{"formula": "Ta3VS10", "sg": "P4mm", "case": "under 4 GPa", "xc": "vdW-DF-cx", "near-Fermi-level density of states (DOS, window half-width ≈ 0.4 eV) [states/eV per atom]": 0.490, "electron spin polarization in an energy window around E_F [%]": 5.36}
{"formula": "TiMoCo2Al4", "sg": "Pmm2", "xc": "EAM (force field)", "softest optical mode frequency at q = 0 (negative if unstable) [cm^-1]": 114.8}
{"formula": "GeSSe", "sg": "P3m1", "xc": "PBE+D3(BJ)", "mean atomic volume [Å³/atom]": 20.8}
{"formula": "Ba2TiHfO6", "sg": "Fm-3m", "xc": "DFT (PBE)", "formation energy [eV per atom]": -3.20}
{"formula": "ordered Hf0.75Zr0.25O2", "sg": "P-4m2", "xc": "DFT (PBEsol)", "lattice constant a [Å]": 3.561, "unit-cell parameter c [Å]": 10.29, "crystal density [g/cm3]": 9.611, "mean nearest-neighbour distance [Å]": 2.062}
{"formula": "silicon carbide", "sg": "Amm2", "xc": "non-SCC DFTB (tight binding)", "remark": "without LO-TO splitting", "maximum zone-center phonon frequency (no LO-TO splitting) [cm^-1]": 907, "observed": "SiC (3-layer polytype, F-43m): highest zone-centre phonon = 795 cm⁻¹ (Raman)"}
{"formula": "PdNi3GeSi3", "sg": "Pm", "case": "-1.5% biaxial strain in the (100) plane", "xc": "PET-OMat-S (machine-learned potential)", "E(ε) − E(0) [meV/atom]": 3.111, "average in-plane normal stress (+ tensile, − compressive) [GPa]": -2.642}
{"formula": "C11b HfPd2", "case": "biaxially strained by +1.6% in the (001) plane", "xc": "PET-OMAD-S (machine-learned potential)", "remark": "without LO-TO splitting", "maximum zone-center phonon frequency (no LO-TO splitting) [cm^-1]": 189}
{"formula": "BaMnSb2", "sg": "I4/mmm", "case": "ε_[110] = +0.75%, uniaxial", "xc": "SevenNet-0 (machine-learned potential)", "E(ε) − E(0) [meV/atom]": 0.231, "uniaxial stress σ (positive in tension) [GPa]": 0.307}
{"formula": "HfTiZr2O8", "sg": "P-1", "xc": "r2SCAN meta-GGA", "maximum first-shell bond length around oxygen [Å]": 2.123}
{"formula": "disodium oxide", "sg": "Pn-3m", "xc": "HSE06 hybrid DFT", "calculated lowest direct band-gap energy E_dir [eV]": 1.768}
{"formula": "InGaO3", "sg": "R-3", "case": "(0001) biaxial strain, ε_∥ = +2%, ε_⊥ = 0", "xc": "HSE06@PBE", "calculated band gap [eV]": 2.59, "observed": "unstrained InGaO3 (β-Ga2O3 type, C2/m): band gap = 3.3 eV (approximate)"}
{"formula": "GeSi2O6", "sg": "C222", "case": "under 9 GPa", "xc": "DFT (PBEsol)", "maximum first-shell bond length around germanium [Å]": 1.713, "volumetric strain [%]": -7.250}
{"formula": "Fe6Co5Ni", "sg": "Cmmm", "case": "biaxially strained by +1% in the (001) plane", "xc": "DFT-LDA", "near-Fermi-level density of states (DOS, window half-width ≈ 0.4 eV) [states/eV per atom]": 1.155, "electron spin polarization in an energy window around E_F [%]": -68.61, "highest spin magnetic moment among all atomic sites [Bohr magnetons]": 2.652}
{"formula": "InAlAsSb", "sg": "P3m1", "case": "-0.5% uniaxial strain along [11-20]", "xc": "DFT (PBEsol)", "E(ε) − E(0) [meV/atom]": 0.171, "uniaxial stress σ (positive in tension) [GPa]": -0.347}
{"formula": "Ta2NbN3", "sg": "P-62c", "xc": "DFT (PBE)", "remark": "doubtful: it includes the strain energy of another functional's geometry", "formation energy [eV per atom]": -1.18}
{"formula": "InGaP2", "sg": "P3m1", "case": "-1.6% biaxial strain in the (0001) plane", "xc": "PET-OMat-S (machine-learned potential)", "softest optical mode frequency at q = 0 (negative if unstable) [cm^-1]": 59.93}
{"formula": "cubic STO", "sg": "Pm-3m", "case": "under 7.5 GPa", "xc": "DFT (PBE)", "CBM effective mass [m₀]": 0.55, "observed": "SrTiO3 (Pm-3m): electron mass = 1.8 mₑ (roughly, a density-of-states mass, at light doping, below 9 K, from the electronic specific heat, on Nb-doped single crystals)"}
{"formula": "NbWS3Se", "sg": "C2/m", "case": "(100) biaxial strain, ε_∥ = +1.5%, ε_⊥ = 0", "xc": "PBE+D3(BJ)", "remark": "doubtful", "near-Fermi-level density of states (DOS, window half-width ≈ 0.4 eV) [states/eV per atom]": 0.456}
{"formula": "Co3Pd2Ge2Si3", "sg": "Cmmm", "case": "under 8 GPa", "xc": "DFT (PBEsol)", "near-Fermi-level density of states (DOS, window half-width ≈ 0.2 eV) [states/eV per atom]": 0.656}
{"formula": "Au2ClBr", "sg": "Amm2", "xc": "revPBE", "near-Fermi-level density of states (DOS, window half-width ≈ 0.2 eV) [states/eV per atom]": 0.184, "mean magnitude of the group velocity on the Fermi surface [10⁵ m/s]": 3.566}
{"formula": "TaTi3Si4", "sg": "Pmmm", "case": "+2% [001] uniaxial strain, lateral dimensions fixed", "xc": "PW91", "calculated band gap [eV]": 0.00}
{"formula": "SnSi5C6", "sg": "P3m1", "case": "-3% uniaxial strain along [11-20]", "xc": "GFN1-xTB (tight binding)", "mean atomic volume [Å³/atom]": 11.4}
{"formula": "Pb2NbTiO6", "sg": "P4mm", "xc": "DFT (PBE)", "near-Fermi-level density of states (DOS, window half-width ≈ 0.2 eV) [states/eV per atom]": 0.288}
{"formula": "Heusler MgNi2In", "sg": "Fm-3m", "case": "-0.75% biaxial strain in the (001) plane", "xc": "MACE-MPA-0 (machine-learned potential)", "E(ε) − E(0) [meV/atom]": 0.438, "average in-plane normal stress (+ tensile, − compressive) [GPa]": -0.619}
{"formula": "ordered Zr0.25Ti0.75O2", "sg": "P2", "xc": "rigid-ion Morse (force field)", "mean atomic volume [Å³/atom]": 10.9}
{"formula": "γ-nickel", "xc": "DFT (PBEsol)", "B_0 [GPa]": 231, "observed": "bulk modulus = 186 GPa (isothermal)"}
{"formula": "YSc2GaN4", "sg": "I4/mmm", "xc": "r2SCAN+D3(BJ)", "B_0 [GPa]": 201}
{"formula": "lead dihydride", "sg": "P41212", "xc": "r2SCAN meta-GGA", "crystal density [g/cm3]": 6.689, "mean nearest-neighbour distance [Å]": 1.940, "lattice constant a [Å]": 4.984, "unit-cell parameter c [Å]": 8.365, "avg. NN distance at the H site (2 neighbors) [Å]": 2.091}
{"formula": "SnWO5", "sg": "Pm", "case": "+1% biaxial strain in the (001) plane", "xc": "PBE0@PBE", "calculated band gap [eV]": 2.74}
{"formula": "fluorite-type nickel disilicide", "case": "ε_[111] = -1%, uniaxial", "xc": "DFT (PBE)", "near-Fermi-level density of states (DOS, window half-width ≈ 0.2 eV) [states/eV per atom]": 0.303, "mean magnitude of the group velocity on the Fermi surface [10⁵ m/s]": 6.773, "E(ε) − E(0) [meV/atom]": 0.808, "uniaxial stress σ (positive in tension) [GPa]": -1.952}
{"formula": "WMo3N4", "sg": "C2/m", "xc": "r2SCAN meta-GGA", "near-Fermi-level density of states (DOS, window half-width ≈ 0.2 eV) [states/eV per atom]": 0.413}